- hexagonal V4N2AsSb [P-6m2]: LAK computed bandgap energy 0.00 eV
- trigonal Be2MgP2 [P-3m1]: PBE0-1/3 computed bandgap energy 2.45 eV
- hexagonal NbLiO2 [P63/mmc], ε_biax = +1.6% in the (11-20) plane: WC computed bandgap energy 1.48 eV
- ZrCoNiZn [F-43m]: PBEsol+DMFT computed bandgap energy 0.00 eV
- tetragonal Pd7Ti [I4/mmm], ε_biax = +2.4% in the (100) plane: PBEsol computed bandgap energy 0.00 eV
- monoclinic Al2Ga3InN6 [Cm]: HSE06 computed bandgap energy 2.82 eV
- trigonal YCdRbCl6 [P312]: HSE06 computed bandgap energy 5.58 eV
- orthorhombic PbHfGe2O8 [Cmmm]: LDA computed bandgap energy 1.07 eV
- trigonal MoSSe [P3m1]: rVV10 computed bandgap energy 0.49 eV [experiment: MoSSe (P3m1): optical gap = 1.78 eV (film, 1 layer, 0 K, photoluminescence of the neutral exciton)]
- WO3 [P4/nmm], -3.6% biaxial strain in the (100) plane: RS-DDH (remark: doubtful: the cell's symmetry or starting geometry may have kept it from a lower structure) computed bandgap energy 1.50 eV [experiment: unstrained WO3 (monoclinic, P21/c): band gap = 2.8 eV]
- TiO2-B, +2.25% shear, axes [001] and [010]: HSE06 computed bandgap energy 4.37 eV [experiment: TiO2 (TiO2 (B), C2/m): band gap = 3.0 eV (n-type)]
- tetragonal PdNiPt4Cr2 [I4/mmm]: HSE03 computed bandgap energy 0.00 eV